Calculated properties

GGA-PBEsol predicts that V_H^{0} (site 7 of 11) in Sc4H11F (#8) (32-atom cell, chemical potentials of the pure elements) (remark: doubtful: a label or description may not fit the structure that was computed) has a formation energy of 0.32 eV. DFT-LDA predicts that the (110) facet of MoFe2Al (#225) (slab thickness = 10.2 Å) (remark: not the ground state; doubtful: it includes the strain energy of another functional's geometry) has a surface energy of 2.62 J/m2. HSE predicts that Ga substituting for Si in Y3FeAl3Si2 (P-62m) (1 in 6) has a substitution energy of 0.61 eV. HSE gives the (001) surface of RuAl2 (Fddd) (6.6 Å film) a calculated band gap of 0.00 eV. In the lab, bulk RuAl2 (Fddd) shows a band gap of 0.3 eV (polycrystal, 95% dense, Arrhenius fit of resistivity above 500 K). r²SCAN gives CaSn2Te3 (#164) a formation energy of -0.78 eV/atom. rVV10 predicts that Vac_Mo^{0} (site 2 of 3) in Mo3VS6Se2 (#156) (36 atoms per supercell) has a mean outward shift of the defect site's first shell of neighbours of 0.001 Å and a largest shift of a host atom of 0.162 Å. r2SCAN+D3(BJ) predicts that WReTe4 (#2) has a density of states within about 0.4 eV of the Fermi level of 0.313 states/eV per atom. OFR2 gives ordered InSbSe0.75S0.25 (#8) a hole mass (harmonic mean over directions) of 0.950 m_e. r²SCAN predicts that V_Ti^{0} (site 1 of 2) in Ti4GaC2S (#187) (32-atom cell, chemical potentials of the pure elements) has a formation energy of 4.74 eV. optB86b-vdW+U predicts that Cd_Ir in Ca4IrO6 (#167) (sublattice concentration 1/4) has a net spin moment of the cell of 5.001 μB and a largest spin moment on one atom of 0.963 μB. HSE gives a neutral Cu vacancy (site 2 of 4) in Pt5Cu4 (P1) (36-atom cell) a density of states within about 0.4 eV of the Fermi level of 0.550 states/eV per atom. GGA-PBEsol predicts that the (100) facet of NiCu (#62) (slab thickness = 7.0 Å) has a mean distance to the nearest neighbour of 2.415 Å, a distance between the film's outermost nuclei of 5.294 Å and a shortest distance between two atoms of 2.376 Å.